Calculated properties

As measured, V2O5 (orthorhombic layered (Pmmn)) has an optical gap of 2.3 eV (single crystal, 300 K, transmission EELS). V2O5 (C2/m) was studied in HSE06, where its computed bandgap equals 3.60 eV.